EuNiSi3 (I4mm) by r²SCAN => density 6.02 g/cm³, energy above competing phases -17 meV/atom, cohesive energy 4.74 eV/atom, states at Fermi level 0.40 per eV per atom
intermetallic Mn2Ni2Ga (R-3m) by r²SCAN => density 7.94 g/cm³, energy above competing phases 51 meV/atom, cohesive energy 4.01 eV/atom, states at Fermi level 0.33 per eV per atom
Ba2EuTaO6 (barium europium tantalum oxide) (I4/m) by PBEsol => PBEsol gap of the bands other than f, at the valence in the Hubbard-I limit 3.6 eV
intermetallic Ni5Al3 (Cmmm) by r²SCAN => formation energy -0.56 eV/atom
ScTiFe4Si4 (scandium titanium iron silicide) (Pmc21) by r²SCAN => largest atomic moment 2.15 μB, magnetisation 0.00 T, size of the spin polarisation at Fermi level 0.0 %, lead of parallel spins over the best other order -71 meV per magnetic atom
MnFe7C (I4mm) by r²SCAN => volume 11.3 Å³/atom
Cs3RbSrCl6 (cesium rubidium strontium chloride) (R-3c) by r2SCAN+rVV10 => formation energy -2.49 eV/atom
RbFeCl4 (rubidium tetrachloroferrate(III)) (I41/a) by r2SCAN+U => volume 31.4 Å³/atom; vs measured: RbFeCl4 (Pnma): volume 31.08 Å³/atom (293 K, diffraction)
Be28Al3C14N3 (Imm2) by r²SCAN => formation energy -0.42 eV/atom
InIr3S6 (indium iridium sulfide) (P2) by r²SCAN => formation energy -0.49 eV/atom
Na2Eu2ZnO5 (sodium europium zinc oxide) (P3m1) by r²SCAN => volume 14.0 Å³/atom
Hg2AsF6 (P21/c) by r²SCAN => net magnetic moment 0.00 μB/atom
Ba2WO5 (barium tungsten oxide) (Pnma) by r²SCAN => density 7.28 g/cm³, energy above competing phases -23 meV/atom, cohesive energy 6.23 eV/atom
NbMoO5 (niobium molybdenum oxide) (P-1) by r²SCAN => volume 13.8 Å³/atom
Rb2K4O3 (rubidium potassium oxide) (Cmcm) by r²SCAN => density 3.02 g/cm³, cohesive energy 2.62 eV/atom
Tl2InBr3 (thallium indium bromide) (P-3m1) by r2SCAN+rVV10 => net magnetic moment 0.00 μB/atom
NaHfReH6 (sodium hafnium rhenium hydride) (F-43m) by r²SCAN => density 8.65 g/cm³, energy above competing phases 11 meV/atom, cohesive energy 3.56 eV/atom
RbAgSe (P4/nmm) by r2SCAN+rVV10 => volume 27.4 Å³/atom
LaTaO4 (lanthanum tantalate) (C2/c) by HSE06 => computed band gap 4.38 eV
Cs2RbGdCl6 (cesium rubidium gadolinium chloride) (P21/c) by r2SCAN+rVV10 => formation energy -2.52 eV/atom
BaAg2Se2 (barium silver selenide) (P-3m1) by r2SCAN+rVV10 => computed least direct gap 1.08 eV
intermetallic CsCaBi (P4/nmm) by HSE06 with spin-orbit coupling => excess of the least direct gap over the band gap with spin-orbit coupling in HSE06 0.12 eV
TiMn2N (P4/nmm) by r2SCAN+rVV10 => largest atomic moment 3.23 μB, magnetisation 0.06 T, size of the spin polarisation at Fermi level 15 %
intermetallic YCo4 (I4/mmm) by r²SCAN => net magnetic moment 1.32 μB/atom
Fe6AlSi (P4/mmm) by PBE => formation energy -0.25 eV/atom
ordered Ba1.5Sr7.5Ni (R3m) by r²SCAN => volume 52.5 Å³/atom
Mg2S5 (magnesium sulfide) (Pc) by r²SCAN => net magnetic moment 0.00 μB/atom
alpha-germanium monotelluride by r2SCAN+rVV10 => density 6.12 g/cm³, energy above competing phases 24 meV/atom, cohesive energy 3.33 eV/atom; vs measured: density 6.14 g/cm³, cohesive energy 589 kJ/mol (heats of formation)
MnCl (R-3m) by PBE0 => computed band gap 2.80 eV
H5P3O10 (Cm), without spin polarization by r2SCAN+rVV10 => computed band gap 6.41 eV
Li2CrF6 (P42/mnm) by r2SCAN+U => formation energy -2.95 eV/atom
LiFeO2 (lithium iron(III) oxide) (Imma) by r2SCAN+U => largest atomic moment 3.93 μB, magnetisation 0.00 T, lead of parallel spins over the best other order -119 meV per magnetic atom; vs measured: LiFeO2 (tetragonal, I41/amd): ordered moment 4.5 μB (for Fe, 77 K)